* delta1-molybdenum mononitride: GGA-PBE theoretical density 8.984 g cm⁻³, mean distance to the closest neighbouring atom 2.185 Å, lattice parameter a 2.870 Å, cell parameter along the c axis 2.849 Å, average N-site bond length (6 nearest neighbors) 2.185 Å; vs experimental value: a = 2.86, c = 2.804 Å (WC type); MoN (phase not stated): density = 9180 kg/m³
* Mo₄CoPtNi₂ (No. 123), lattice parameters set to Fe₄CoPtNi₂ values: GGA-PBEsol mean distance to the closest neighbouring atom 2.477 Å, average Mo-site bond length (12 nearest neighbors) 2.531 Å
* Ba₂LaTaO₆ (No. 148), (0001) in-plane biaxial strain of +4.5%, no out-of-plane cell relaxation: HSE06@PBE computed smallest valence-to-conduction band gap at the same k-point 4.955 eV
* Pb₂SO₅ (No. 12): PET-OMAD-S (machine-learned potential) cell volume per atom 15.5 Å^3/atom; vs experimental value: volume = 15.39 Å³/atom (diffraction)
* ordered Sn₁.₅Ge₁.₅N₄ (No. 146): GLLB-SC me* 0.15 m₀
* SnSi₂O₆ (No. 5), (010) biaxial strain, ε = -1.2%: MACE-MPA-0 (machine-learned potential) cell volume per atom 14.6 Å^3/atom
* TaWGe₂Si₂ (No. 38): DFT-LDA (remark: doubtful: it includes the strain energy of another functional's geometry) ΔHf -0.28 eV atom⁻¹
* ordered Si₀.₅Ge₂.₅N₄ (No. 6): GGA-PBEsol lattice parameter a 8.008 Å, b-axis length 3.067 Å, cell parameter along the c axis 8.023 Å, theoretical density 4.892 g cm⁻³, mean distance to the closest neighbouring atom 1.815 Å, β angle of the conventional unit cell 119.9 deg
* NaNbO₃ (sodium niobate) (No. 38), uniaxially strained by -3% along [010]: WC computed band-gap energy 2.03 eV; vs experimental value: unstrained NaNbO3 (Pbcm): band gap = 3.26 eV
* ordered AlAs₀.₅Sb₀.₅ (No. 115): GGA-PBE hole effective mass (harmonic mean over directions) 0.188 m₀, VRH shear modulus G 33.17 GPa, Hill Young's modulus EH 83.40 GPa, elastic stiffness constant C11 108.1 GPa, elastic stiffness constant C12 22.62 GPa
* Mn₄N (tetramanganese nitride) (No. 215): MACE-MPA-0 (machine-learned potential) cell volume per atom 11.3 Å^3/atom; vs experimental value: Mn4N (Pm-3m): volume = 11.57 Å³/atom (diffraction)
* B1 titanium carbide, +2% uniaxial deformation along [001], cell otherwise fixed: MACE-MPA-0 (machine-learned potential) energy difference ΔE with respect to the unstrained lattice 7.076 meV per atom, uniaxial stress (tension positive) 10.73 GPa
* ordered Hf₀.₅Zr₀.₅N (No. 187): vdW-DF-C09 (remark: doubtful) avg. Fermi velocity vF 5.814 10⁵ m/s
* Na₂TaNbO₆ (No. 146): SevenNet-l3i5 (machine-learned potential) lowest zone-centre optic mode frequency (negative when imaginary) 71.36 cm^-1
* BaNiAs (P213): GGA-PBE ΔHf -0.75 eV atom⁻¹
* Ge2VBiS5 (P3m1): r2SCAN+rVV10 total magnetic moment per atom 0.22 Bohr magnetons per atom
* WSeTe, atomically thin sheet, in-plane strain: +1%, biaxial: PBE0@PBE (remark: doubtful) ionization energy 5.89 eV
* chalcopyrite copper gallium telluride (No. 122): GGA-PBEsol computed smallest valence-to-conduction band gap at the same k-point 0.361 eV; vs experimental value: band gap = 1.18 eV (chalcopyrite)
* NaMoO2 (R-3m), +1.5% biaxial strain in the (11-20) plane, other dimensions held: DFT-LDA DOS near EF (about ±0.2 eV) 0.274 states/eV per atom, avg. Fermi velocity vF 6.165 10⁵ m/s
* ordered Ga₀.₄Al₀.₆Sb (No. 44), (100) biaxial strain, ε = -0.75%: DFT-LDA (remark: doubtful) me* 0.15 m₀
* Nb₂CrN₃ (No. 71): DFT-LDA (remark: doubtful: it includes the strain energy of another functional's geometry) ΔHf -1.39 eV atom⁻¹
* Ti₃W₃C₂N₄ (No. 156): MACE-MPA-0 (machine-learned potential) compression modulus 276 GPa
* SmV4Ni3O12 (C2/m): PBE+U ΔHf -2.25 eV atom⁻¹
* TlInSeTe (No. 46): GGA-PBE hole effective mass (harmonic mean over directions) 0.334 m₀
* Si2GeO6 (C2), +0.75% biaxial strain in the (001) plane: revPBE+D3(BJ) (remark: doubtful) hole effective mass (harmonic mean over directions) 3.230 m₀
* PbSi₅C₆ (No. 157): GGA-PBE (remark: without LO-TO splitting) highest phonon wavenumber at q = 0 (without LO–TO splitting) 865 cm^-1
* Ba₂TiRuO₆ (No. 25): HSE total magnetic moment per atom 0.20 Bohr magnetons per atom
* ordered Ge₀.₅Si₀.₅O₂ (No. 31): DFT-LDA me* 0.37 m₀
* Pt₈In₂P (No. 123): PET-OMAD-S (machine-learned potential) VRH shear modulus G 59.75 GPa, Hill Young's modulus EH 163.9 GPa, elastic stiffness constant C11 276.5 GPa, elastic stiffness constant C12 198.1 GPa, elastic stiffness constant C13 168.5 GPa, elastic stiffness constant C33 290.1 GPa
* ordered AlSe₀.₅S₀.₅, atomically thin sheet: GGA-PBE lowest zone-centre optic mode frequency (negative when imaginary) 72.27 cm^-1
* Sc7InN8 (C2/m): PET-OMAD-S (machine-learned potential) ΔHf -1.80 eV atom⁻¹
* Pb₃ZrSn₂O₉ (No. 38): SevenNet-l3i5 (machine-learned potential) lowest zone-centre optic mode frequency (negative when imaginary) -47.56 cm^-1